Computed values

1. GeC [F-43m], on the lattice of SiC: PET-MAD-S 1.6+D3(BJ) (machine-learned potential) bulk modulus 353 GPa
2. Rb2MgC2O6 [R-3m]: PBEsol bulk modulus 52 GPa
3. ordered In₀.₅Ga₀.₅N [Cm]: PBEsol bulk modulus 157 GPa
4. beta-HgS [F-43m], on the lattice of CdS: PET-OMat-S (machine-learned potential) bulk modulus 58 GPa [expt.: unstrained HgS (cinnabar, P3121): bulk modulus 19.4 GPa (diamond-anvil powder XRD)]
5. Ca₃BPO₃ [P6₃/mmc]: PBEsol bulk modulus 70 GPa
6. ZnIn₄GeN₆ [Cm]: SevenNet-0 (machine-learned potential) bulk modulus 126 GPa
7. ordered In₀.₆Al₀.₄P [Imm2]: GFN1-xTB (tight binding) bulk modulus 69 GPa
8. ordered In₀.₅Al₀.₅N [P3m1]: PET-MAD-S 1.6 (machine-learned potential) bulk modulus 171 GPa
9. Fe₂Co₃Ni₃ [P4mm]: PET-OMat-S (machine-learned potential) bulk modulus 173 GPa
10. ordered Mg₂Zr₀.₅Hf₀.₅O₄ [C2/m]: SevenNet-l3i5 (machine-learned potential) bulk modulus 127 GPa
11. rock-salt HfN: PBE bulk modulus 272 GPa [expt.: bulk modulus 306 GPa (rock salt, from single-crystal elastic constants)]
12. In2GaAlO6 [Cm]: MACE-MPA-0 (machine-learned potential) bulk modulus 101 GPa
13. Ge₃CO₈ [C2]: SevenNet-0+D3(BJ) (machine-learned potential) bulk modulus 34 GPa
14. rock-salt ZrN: LDA bulk modulus 284 GPa [expt.: bulk modulus 248 GPa]
15. AuScZn₂ [Fm3̄m]: PET-OMAD-S (machine-learned potential) bulk modulus 111 GPa
16. CdSn₂Se₂Te [C2/c], C2 ordering, 56% unlike pairs: PET-OMat-S (machine-learned potential) bulk modulus 33 GPa